We ran r²SCAN+rVV10 on the PbSnSSe (11$\bar{2}$0) surface [R3m, No. 160] (film 6.4 angstroms in thickness) and found that its ionization energy is 4.50 eV.

We ran PBEsol on a 2D sheet of SbI$_{3}$ and found that its ionization energy is 6.09 eV.

When the (11-20) surface of Na2TaNbO6 [R-3] (11.1 Å film) is calculated with PBE0@PBE, the ionization energy is 7.98 eV.

We ran PBE on the GeSiO$_{4}$ (001) surface [P2$_{1}$/c, No. 14] (film 4.7 angstroms in thickness) and found that its ionization energy is 8.22 eV.

We ran PBE on the Pb$_{3}$S$_{2}$Se (11$\bar{2}$0) surface [P$\bar{3}$m1, No. 164] (film 8.4 angstroms in thickness) and found that its ionization energy is 4.57 eV.

When a 2D sheet of BiSb$_{3}$Se$_{6}$ is calculated with PBEsol, the ionization energy is 5.49 eV.

When a (001) thin film of BaLa$_{2}$HfO$_{6}$ (around 9 Å in thickness, indices relative to the ordered structure's axes, outermost La exchanged for Sc) is calculated with PBE, the ionization energy is 5.82 eV.

We ran PBE on a sheet of BiSbTe3 and found that its ionization energy is 5.10 eV.

When the ZrSiO$_{4}$ (110) surface [I4$_{1}$/amd, No. 141] (film 9.3 angstroms in thickness) is calculated with HSE06@PBE, the ionization energy is 9.07 eV.

When a (110)-oriented surface of stishovite (SiO$_{2}$) [P4$_{2}$/mnm, No. 136] (film 14.8 angstroms in thickness) is calculated with PBEsol, the ionization energy is 7.92 eV. When SiO2 (amorphous) is measured, the ionisation energy is 9.4 eV.

We ran rev-vdW-DF2 on a sheet of WS2 [P63/mmc] (1 layer) and found that its ionization energy is 5.91 eV. As measured, WS2 (R3m) has an ionisation energy of 5.74 eV (film, 1 layer).

When a 2D sheet of Sn$_{2}$SSe [Pmc2$_{1}$, No. 26] (1-layer-thick film) is calculated with HSE06@PBE, the ionization energy is 4.75 eV.

We ran r²SCAN+D3(BJ) on a 2D sheet of In$_{2}$TeSe [R3m, No. 160] (2 monolayers) (remark: doubtful) and found that its ionization energy is 5.29 eV.

When a (11$\bar{2}$0) thin film of CdHgTe$_{2}$ (t$_{film}$ ≈ 9 Å, surface ∥ parent {110}_cubic, outermost Te → S) is calculated with PBEsol, the ionization energy is 5.44 eV.

When the GaAlS$_{3}$ (100) surface [C2/m, No. 12] (film 7.6 angstroms in thickness) is calculated with PBE, the ionization energy is 6.03 eV.

When a (0001) thin film of MgSnO$_{3}$ (around 10 Å in thickness) is calculated with PBE, the ionization energy is 6.09 eV.